Calculations on hexagonal FeNiSn2 (space group P6/mmm) (12 GPa) with r2SCAN meta-GGA yield a density of states within about 0.4 eV of the Fermi energy of 0.491 states/eV per atom, a spin polarization ratio near the Fermi energy of -4.64 % and a largest on-site spin moment of 2.164 Bohr magnetons.
With DFT (PBEsol), we obtain for cubic Li2InMg (space group Fm-3m) (2 GPa) a unit-cell parameter a of 6.509 Å, a density of 3.685 g/cm³, an avg. NN distance r_NN of 2.818 Å and an average distance from the Mg site to its 8 nearest neighbors of 2.818 Å.
Calculations on a sheet of TiSSe with DFT (PBE) yield a ΔH_f of -1.22 eV atom⁻¹.
Calculations on orthorhombic TiSiCSn (space group Pmm2) with DFT-LDA yield a computed band-gap energy of 0.00 eV.
Calculations on Si2GeSn (space group Pmm2) (+1% biaxial strain in the (001) plane) with GFN1-xTB (tight binding) yield a strain energy per atom of 1.435 meV per atom and a mean biaxial stress (tension positive) of 0.913 GPa.
Calculations on RhCo (space group P-6m2) with DFT (PBEsol) yield a ΔH_f of 0.07 eV atom⁻¹.
With PBE+D3(BJ), we obtain for monoclinic CdBiO2Cl (space group P2_1/m) (uniaxially strained by +1% along [001]) a unit-cell parameter a of 6.077 Å, a unit cell dimension b of 4.179 Å, a unit-cell parameter c of 7.681 Å, a density of 6.745 g/cm³, an avg. NN distance r_NN of 2.264 Å and a shortest Cl nearest-neighbour distance of 2.538 Å. Experiment gives CdBiO2Cl (P21/m) a = 7.588, b = 4.14, c = 6.059 Å (293 K, powder X-ray diffraction, on the paper's own axes).
With r2SCAN meta-GGA, we obtain for monoclinic ordered Cd0.625Zn0.375S0.5Se0.5 (space group Cm) a hole effective mass (harmonic mean over directions) of 0.339 m₀.
Calculations on Sb2Se3 (space group Pnma) with PBE+D3(BJ) yield a hole effective mass (harmonic mean over directions) of 0.422 m₀.
Calculations on rhombohedral Y3MnAu5 (space group R-3) with DFT (PBE) yield a computed band gap on the k-point mesh, which may exceed the true gap (0 if below 0.1 eV) of 0.00 eV.
Calculations on tetragonal Sr2CoSn2O7 (space group P-42_1m) with PBE+U yield a unit-cell parameter a of 8.500 Å and a unit-cell parameter c of 5.705 Å.
With DFT (PBE), we obtain for VPtSi (space group F-43m) (on the lattice of VNiSi) an avg. NN distance r_NN of 2.377 Å and an average distance from the Pt site to its 8 nearest neighbors of 2.377 Å.